First-principles data

[r2SCAN meta-GGA] ordered Hf0.5Zr0.5TaGe (I4mm, tetragonal): density of states within about 0.4 eV of the Fermi level = 0.440 states/eV per atom
[DFT (PBEsol)] TaWN (P31m), neutral N vacancy (site 2 of 2), 27-atom cell: density of states within about 0.4 eV of the Fermi level = 0.531 states/eV per atom
[rev-vdW-DF2] Rb2NbBr4I2 (I4/mmm, tetragonal) (remark: doubtful: a missing or small moment may come from starting with too little spin, or none): density of states within about 0.4 eV of the Fermi level = 0.769 states/eV per atom
[DFT (PBEsol)] AlB2 (P6/mmm), Hf substituting for Al, 1 in 18: density of states within about 0.4 eV of the Fermi level = 0.116 states/eV per atom
[r²SCAN-L] Ag5PdAl (P1, triclinic): density of states within about 0.4 eV of the Fermi level = 0.312 states/eV per atom
[DFT (PBEsol)] B2 CoGa (Pm-3m), Sc substituting for Co, 1 in 16: density of states within about 0.4 eV of the Fermi level = 0.559 states/eV per atom, spin polarisation near the Fermi level = 8.45 %, net spin moment of the cell = 2.764 μB, largest spin moment on one atom = 0.402 μB
[BEEF-vdW] Sc3Ir2NiSn3 (P31m, trigonal), neutral scandium antisite on the iridium site (Sc(Ir)), 27-site supercell: density of states within about 0.4 eV of the Fermi level = 0.447 states/eV per atom
[HSE06 hybrid DFT] Ta5Nb5C2N3 (P3m1), W substituting for Ta (site 1 of 5), 20% W: density of states within about 0.4 eV of the Fermi level = 0.323 states/eV per atom
[r2SCAN meta-GGA] MnRh3Ga2 (P2/m, monoclinic): density of states within about 0.4 eV of the Fermi level = 0.276 states/eV per atom, spin polarisation near the Fermi level = 26.37 %, largest spin moment on one atom = 4.041 μB
[WC] W3Si5C8 (Cm, monoclinic), substitutional gallium impurity at the silicon site (Ga(Si)) (site 5 of 5), substituted fraction x = 1/10: density of states within about 0.4 eV of the Fermi level = 0.212 states/eV per atom
[r²SCAN+SOC] LaAu2ZnGa (F222, orthorhombic): density of states within about 0.4 eV of the Fermi level = 0.556 states/eV per atom
[OFR2] Y5SnSe4 (I4/m): density of states within about 0.4 eV of the Fermi level = 0.428 states/eV per atom
[r2SCAN meta-GGA] half-Heusler MgCuSb (F-43m, cubic), neutral copper self-interstitial (Cu(i)), 24-site supercell: density of states within about 0.4 eV of the Fermi level = 0.154 states/eV per atom
[GAM] Zr3TiSeTe7 (P3m1), neutral Ti-on-Te antisite (site 2 of 7), 36-atom cell: density of states within about 0.4 eV of the Fermi level = 0.649 states/eV per atom
[LDA+SOC] UNi4In (F-43m): density of states within about 0.4 eV of the Fermi level = 1.429 states/eV per atom
[HSE06 hybrid DFT] BaSrRhO3 (C2/m, monoclinic), substitutional nitrogen impurity at the oxygen site (N(O)) (site 2 of 3), substituted fraction x = 1/18: density of states within about 0.4 eV of the Fermi level = 0.246 states/eV per atom
[DFT-LDA] Y5Rh2Au (Fmmm, orthorhombic), substitutional indium impurity at the gold site (In(Au)), substituted fraction x = 1/4: density of states within about 0.4 eV of the Fermi level = 0.926 states/eV per atom
[HSE06 hybrid DFT] Th3P4-type La3Te4, neutral argon interstitial defect (Ar(i)), 28-site supercell: density of states within about 0.4 eV of the Fermi level = 0.504 states/eV per atom
[DFT-LDA] Ta2MoN3 (P-62m, hexagonal), neutral tantalum antisite on the molybdenum site (Ta(Mo)), 36-site supercell (remark: doubtful: the cells may differ in a second way, such as a distortion that only some of them made, so their differences needn't come from the stated change): density of states within about 0.4 eV of the Fermi level = 0.318 states/eV per atom
[DFT (PBEsol)] Y2CoPdC (C2/m, monoclinic): density of states within about 0.4 eV of the Fermi level = 0.495 states/eV per atom
[r²SCAN+rVV10] Cu2SbTe3 (Cc), Cd substituting for Cu (site 1 of 2), 1 in 12: density of states within about 0.4 eV of the Fermi level = 0.454 states/eV per atom
[DFT (PBEsol)] Mg6Ir2Ag (P-3m1, trigonal): density of states within about 0.4 eV of the Fermi level = 0.389 states/eV per atom
[r²SCAN-L] alpha-Co (P6_3/mmc, hexagonal): density of states within about 0.4 eV of the Fermi level = 0.868 states/eV per atom, spin polarisation near the Fermi level = -63.96 %, largest spin moment on one atom = 1.614 μB; vs experiment: ordered moment = 1.71 μB (powder, for Co)
[r2SCAN meta-GGA] Sr2IrPt3Al4 (C222, orthorhombic), substitutional silver impurity at the platinum site (Ag(Pt)) (4-fold site), substituted fraction x = 1/9: density of states within about 0.4 eV of the Fermi level = 0.467 states/eV per atom
[MS2] Hf3Zr3CoIn2 (P-62m): density of states within about 0.4 eV of the Fermi level = 1.036 states/eV per atom
[EV93] Ca2Ni4ZnP3 (P-4m2, tetragonal): density of states within about 0.4 eV of the Fermi level = 0.542 states/eV per atom
[LAK] RuIrO4 (Cmmm): density of states within about 0.4 eV of the Fermi level = 0.444 states/eV per atom
[HSE06 hybrid DFT] Sc3Rh2In3 (P-62m, hexagonal), substitutional ruthenium impurity at the rhodium site (Ru(Rh)), substituted fraction x = 1/6: density of states within about 0.4 eV of the Fermi level = 0.494 states/eV per atom
[DFT (PBEsol)] TiN, substitutional palladium impurity at the titanium site (Pd(Ti)), substituted fraction x = 1/27: density of states within about 0.4 eV of the Fermi level = 0.380 states/eV per atom
[TM] Hf6C5 (R-3m): density of states within about 0.4 eV of the Fermi level = 0.416 states/eV per atom
[DFT (PBEsol)] Mn3Si (R-3m): density of states within about 0.4 eV of the Fermi level = 1.103 states/eV per atom, spin polarisation near the Fermi level = 51.39 %, shear modulus (Hill average) = 78.58 GPa, Young's modulus (Hill average) = 212.3 GPa, elastic constant C11 = 271.3 GPa, elastic constant C12 = 220.4 GPa
[DFT (PBEsol)] BaSr2Pd (Cmcm, orthorhombic), substitutional calcium impurity at the strontium site (Ca(Sr)), substituted fraction x = 1/12: density of states within about 0.4 eV of the Fermi level = 0.729 states/eV per atom